Computed values

Calculations on NaAgTlPO4 in I-4 (on the lattice of KNaTlPO4) with HLE17 yield a direction-averaged hole mass m$_h$ (harmonic mean) of 2.719 m0. Calculations on C$_8$H$_5$ClN$_4$ in P-1, triclinic (-0.5% biaxial strain parallel to (001)) with r2SCAN+D3(BJ) yield a direction-averaged hole mass m$_h$ (harmonic mean) of 2.008 m0, a strain-induced change in total energy of 0.120 meV atom⁻¹ and an avg. in-plane stress (+ = tension) of -0.166 GPa. With HSE06+D3(BJ), we obtain for C$_{14}$H$_{12}$N$_2$S$_4$ in P-1, triclinic (remark: doubtful) an average electron effective mass of 2.17 m0. Calculations on ordered BaAl$_{1.5}$In$_{0.5}$O$_4$ in P3, trigonal with HSE06 yield a calculated bandgap of 4.57 eV. With GGA-PBEsol, we obtain for GdVO$_4$ (gadolinium vanadate) in I4$_1$/amd, tetragonal (+1.5% biaxial strain in (100), no Poisson relaxation) a magnetic moment of 1.17 Bohr magnetons per atom. Calculations on Sc$_2$SSe$_2$ in Immm, orthorhombic with PET-OMat-S (machine-learned potential) yield a K$_0$ of 54 GPa. Calculations on BeSiN$_2$ (beryllium silicon nitride) in Pca2$_1$, orthorhombic with GGA-PBEsol yield a volume per atom of 8.6 A^3/atom. In the lab, BeSiN2 (Pna21) shows a volume of 8.36 Å³/atom (diffraction). With optB86b-vdW, we obtain for NiIr$_7$ in I4/mmm, tetragonal (at the lattice parameters of NiCu$_7$) a DOS within ~0.2 eV of E$_F$ of 0.900 states/eV per atom.